the Re-Fe-Pd-Ni compound Re4Fe2PdNi3 (space group P4mm) was studied in DFT-PBEsol, where its volume equals 13 Å^3/atom.

C4Te6 (space group P21/c) was studied in PET-OMAD-S+D3(BJ) (machine-learned potential), where its volume equals 23 Å^3/atom.

Within DFT (r2SCAN), Pd2Cu2Ag3 (space group Cm) (+3% biaxial strain in the (010) plane) is found to have a volume of 15 Å^3/atom.

Within DFT (r2SCAN), In2Ga5PSb6 (space group R3m) is found to have a volume of 29 Å^3/atom.

Within HSE12s, FeMnPt4Ni4 (space group P4mm) (remark: not the ground state; doubtful: the cell isn't fully relaxed) is found to have a volume of 14 Å^3/atom.

the tungsten molybdenum selenide WMo2Se6 (space group P-6m2) (-3% biaxial strain in the (0001) plane) was studied in HSE06+D3, where its volume equals 20 Å^3/atom.

the Nb-Cu compound Nb4Cu3 (space group I4/mmm) was studied in PET-OMAD-S (machine-learned potential), where its volume equals 15 Å^3/atom.

scrutinyite (plumbic oxide) (-2.4% uniaxial strain along [100]) was studied in DFT (r2SCAN), where its volume equals 14 Å^3/atom. Experiment gives unstrained PbO2 (Pbcn) a volume of 13.49 Å³/atom (diffraction).